EuMn2P2 (P-3m1): calculated and measured properties

Band gap
- calculated, DFT-HSE06: 0.10 eV
- calculated, DFT-r2SCAN: 0.00 eV
- measured: 0.68 eV (trigonal CaAl2Si2-type, single crystal, 300 K, FTIR transmission)